DFT results

With LDA, we obtain for HfWN2 (P-6m2) a volume of 10.6 Å³ per atom.
With rev-vdW-DF2, we obtain for bulk Janus 2H-MoSSe ((0001) in-plane biaxial strain of +1%) a volume of 19.4 Å³ per atom.
With optB86b-vdW, we obtain for bcc Ba (-2.4% strain applied along the [111] axis) a volume of 57.2 Å³ per atom. Experimentally, unstrained Ba (Im-3m) has a volume of 63.44 Å³/atom (300 K, diffraction).
With PBEsol, we obtain for CaGaSnH (P3m1) a volume of 19.6 Å³ per atom. Measurements on it find a volume of 20.68 Å³/atom (diffraction).